r²SCAN+D3(BJ) gives a zirconium dopant on a hafnium site (next to 6 Se) in ordered HfS0.5Se1.5 (space group P3m1) (1 in 8) a unit-cell edge length a of 3.722 Å, a cell parameter along the c axis of 12.22 Å, an average bond length at the dopant site (6 nearest neighbors) of 2.678 Å and a relative change in mean atomic volume of 0.255 %.

r²SCAN+D3(BJ) gives a titanium dopant on a hafnium site (10-fold site) in Hf3Te2 (space group I4/mmm) (3.7% Ti) a unit-cell edge length a of 3.676 Å, a cell parameter along the c axis of 18.16 Å, an average bond length at the dopant site (10 nearest neighbors) of 3.056 Å and a relative change in mean atomic volume of -0.559 %.

DFT-PBEsol predicts that a calcium dopant on a gadolinium site (site 2 of 3) in monoclinic Gd2O3 (1 in 12) has a unit-cell edge length a of 13.98 Å, a lattice parameter b of 3.533 Å, a cell parameter along the c axis of 8.690 Å, an average bond length at the dopant site (7 nearest neighbors) of 2.442 Å and a relative change in mean atomic volume of -0.307 %.

DFT-PBEsol gives a selenium dopant on a fluorine site (site 1 of 3) in Cs3YF6 (space group P-1) (1 in 18) a unit-cell edge length a of 7.193 Å, a lattice parameter b of 6.779 Å, a cell parameter along the c axis of 7.241 Å, an avg. dopant–NN distance of 2.905 Å and a relative change in mean atomic volume of 5.048 %.

DFT (r2SCAN) predicts that a copper dopant on a zinc site in Ra2ZnTeO6 (space group Fm-3m) (1 in 4) has a unit-cell edge length a of 8.277 Å, an average bond length at the dopant site (6 nearest neighbors) of 2.190 Å and a relative change in mean atomic volume of 0.017 %.

DFT (r2SCAN) gives Tl substituting for In (site 1 of 2) in Mg12AuIn3 (space group P4/mmm) (1 in 6) a unit-cell edge length a of 4.432 Å, a cell parameter along the c axis of 17.43 Å, an average bond length at the dopant site (12 nearest neighbors) of 3.152 Å and a relative change in mean atomic volume of 0.137 %.

DFT-PBEsol predicts that WCo3 (space group I4/mmm) has a unit-cell edge length a of 3.550 Å and a cell parameter along the c axis of 14.23 Å.

DFT (r2SCAN) predicts that Cs2NiCl5 (space group I4mm) has a unit-cell edge length a of 7.283 Å, a cell parameter along the c axis of 9.946 Å, a calculated density of 3.159 g/cm^3, a nearest-neighbor distance averaged over all atoms of 2.570 Å and an average distance from Cs to its 10 nearest neighbors of 3.608 Å.

DFT (r2SCAN) predicts that Sc2Ni6Ge (space group C2/m) has a unit-cell edge length a of 8.564 Å, a lattice parameter b of 5.081 Å, a cell parameter along the c axis of 5.593 Å, a calculated density of 7.199 g/cm^3, a nearest-neighbor distance averaged over all atoms of 2.402 Å and a β angle of the conventional unit cell of 102.6 deg.

DFT (r2SCAN) gives a substitutional aluminum atom in hcp Co (1 in 36) a unit-cell edge length a of 2.475 Å, a cell parameter along the c axis of 4.030 Å, an average bond length at the dopant site (12 nearest neighbors) of 2.511 Å and a relative change in mean atomic volume of 1.039 %.

hybrid DFT (HSE06) predicts that BaGaGeH (space group P3m1) has a unit-cell edge length a of 4.335 Å, a cell parameter along the c axis of 5.233 Å, a calculated density of 5.473 g/cm^3, a nearest-neighbor distance averaged over all atoms of 2.151 Å and a shortest interatomic distance d_min of 1.733 Å. Experimentally, it has a = 4.334, c = 5.189 Å (diffraction).

DFT (r2SCAN) gives Sc substituting for Nb (next to 3 In, 12 Mn and 1 Nb) in Nb3Mn7FeIn (space group P3m1) (1 in 9) a unit-cell edge length a of 4.752 Å, a cell parameter along the c axis of 7.958 Å, an average bond length at the dopant site (16 nearest neighbors) of 2.859 Å and a relative change in mean atomic volume of 0.440 %.